{"formula": "tetragonal NiNbSi2", "sg": "P4/nmm, #129", "xc": "MACE-MPA-0 (machine-learned potential)", "C44 [GPa]": 122.6, "Poisson's ratio (Voigt–Reuss–Hill average)": 0.258, "vL (polycrystal) [km/s]": 7.107, "vt (polycrystal) [km/s]": 4.061, "θD^el [K]": 557.0}
{"formula": "tetragonal InPt6W", "sg": "P4/mmm, #123", "case": "V_Pt[0] (next to 4 In and 8 Pt), 32-atom cell, μi = μi(pure element)", "xc": "AM05", "remark": "doubtful: it includes the strain energy of another functional's geometry", "ΔEf [eV]": 1.0}
{"formula": "ZrSiO4", "sg": "I41/amd", "case": "Rh substituting for Si, 25% Rh", "xc": "PBEsol+DMFT", "largest lasting magnetic moment of any d shell in the paramagnetic regime [μB]": 0.714, "max. d-shell μ_inst [μB]": 1.373}
{"formula": "tetragonal Mg4CaBa3P4H4", "sg": "I4mm, #107", "xc": "DFT (r2SCAN)", "volume per atom [Å³ per atom]": 21}
{"formula": "cubic Co4RhNb", "sg": "F-43m, #216", "case": "Cu_Co, 1/16 substitution", "xc": "MS1", "remark": "doubtful: the cells may be in different spin or electronic states, so their differences needn't come from the stated change", "average DOS within approximately ±0.4 eV of the Fermi level [states/eV per atom]": 0.804, "electron spin polarization in an energy window around EF [%]": -40.87, "net spin magnetization integrated over the cell [μB]": 24.36, "maximum spin magnetic moment on a single atom [μB]": 1.776}
{"formula": "rhombohedral ordered Hg0.6Zn0.4Te", "sg": "R3m, #160", "xc": "SevenNet-0+D3(BJ) (machine-learned potential)", "remark": "without LO-TO splitting", "highest optical phonon frequency at Γ [1/cm]": 167}
{"formula": "monoclinic GaBa2Te4", "sg": "P21/m, #11", "case": "V_Te[0] (site 3 of 3), 28-atom cell, μi = μi(pure element)", "xc": "hybrid DFT (HSE06)", "remark": "doubtful: it includes the strain energy of another functional's geometry", "ΔEf [eV]": 0.7}
{"formula": "tetragonal palladium sulfide", "case": "N_S, 1/16 substitution", "xc": "r2SCAN+D3(BJ)-ATM", "substitutional energy [eV]": 3.6}
{"formula": "monoclinic TaSn2VSe8", "sg": "P2/m, #10", "xc": "HSE06+D3(BJ)", "maximum spin magnetic moment on a single atom [μB]": 1.836}
{"formula": "hexagonal Hg2U(11-20) surface", "sg": "P6/mmm, #191", "case": "10.1 Å thick", "xc": "DFT (r2SCAN)", "magnetic moment per atom [μ_B/atom]": 1.1}
{"formula": "monoclinic strontium pyrotantalate (Sr2Ta2O7)", "sg": "C2/m, #12", "case": "(110) face, 11.2 Å thick", "xc": "vdW-DF3-opt1", "calculated lowest direct bandgap [eV]": 3.933, "expt.": "bulk Sr2Ta2O7 (Cmcm): band gap = 4.6 eV"}
{"formula": "tetragonal Al8Fe4Lu", "sg": "I4/mmm, #139", "case": "Al_Fe[0], 26-atom supercell", "xc": "vdW-DF-C09", "average DOS within approximately ±0.4 eV of the Fermi level [states/eV per atom]": 0.542, "electron spin polarization in an energy window around EF [%]": -18.79, "net spin magnetization integrated over the cell [μB]": 7.789, "maximum spin magnetic moment on a single atom [μB]": 1.493}
{"formula": "orthorhombic CoScH3", "sg": "Cmcm, #63", "xc": "DFT (PBEsol)", "unit cell dimension a [Å]": 3.440, "b [Å]": 10.31, "lattice constant c [Å]": 4.223}
{"formula": "monoclinic Zn2Ba3P4(010) surface", "sg": "C2/m, #12", "case": "8.6 Å thick", "xc": "DFT (PBEsol)", "E_vac − E_VBM [eV]": 2.8}
{"formula": "orthorhombic MoWCr2C4", "sg": "Pmm2, #25", "case": "Ni_Cr (site 2 of 2), 1/8 substitution", "xc": "DFT (r2SCAN)", "substitutional energy [eV]": 2.2}
{"formula": "K2NaRhF6", "sg": "Fm-3m", "case": "Ru substituting for Rh, 1 in 4", "xc": "MGGAC", "net spin magnetization integrated over the cell [μB]": 1, "maximum spin magnetic moment on a single atom [μB]": 0.815}
{"formula": "L12 NbRu3", "sg": "Pm-3m", "case": "Cr substituting for Nb, 1 in 8", "xc": "r2SCAN+rVV10", "remark": "doubtful", "substitutional energy [eV]": 1.4}
{"formula": "cubic NH4At(110) surface", "sg": "P-43m, #215", "case": "9.2 Å thick", "xc": "hybrid DFT (HSE06)", "E_vac − E_VBM [eV]": 5.4}
{"formula": "cubic ZnAgScY", "sg": "F-43m, #216", "case": "Mg_Zn, 1/8 substitution", "xc": "DFT (PBEsol)", "average DOS within approximately ±0.4 eV of the Fermi level [states/eV per atom]": 0.984}
{"formula": "Sr-åkermanite (Sr2MgSi2O7)", "sg": "P-421m", "case": "Ca substituting for Mg, 1 in 4", "xc": "DFT (r2SCAN)", "calculated largest spacing between adjacent energy levels near the Fermi level [eV]": 5.130, "calculated energy gap between occupied and unoccupied states [eV]": 5.130, "expt.": "undoped Sr2MgSi2O7 (P-421m): optical gap = 7.0 eV (roughly, between 10 K and room temperature, from the excitation spectra of Eu²⁺)"}
{"formula": "Mg6MnFeO8", "sg": "P4/mmm", "xc": "hybrid DFT (HSE06)", "maximum spin magnetic moment on a single atom [μB]": 4.530}
{"formula": "rhombohedral ordered InAs0.4Sb0.6(11-20) surface", "sg": "R-3m, #166", "case": "8.2 Å thick", "xc": "DFT (r2SCAN)", "remark": "doubtful", "average DOS within approximately ±0.2 eV of the Fermi level [states/eV per atom]": 0.389}
{"formula": "tetragonal Rh4SrSi3", "sg": "P4/mmm, #123", "xc": "rev-vdW-DF2", "average DOS within approximately ±0.4 eV of the Fermi level [states/eV per atom]": 0.370}
{"formula": "hexagonal Ga3Pu", "sg": "P63/mmc, #194", "case": "Zn_Ga, 1/18 substitution", "xc": "DFT (PBEsol)", "remark": "not the ground state", "average DOS within approximately ±0.4 eV of the Fermi level [states/eV per atom]": 1.822, "electron spin polarization in an energy window around EF [%]": 74.84, "net spin magnetization integrated over the cell [μB]": 32.03, "maximum spin magnetic moment on a single atom [μB]": 4.814}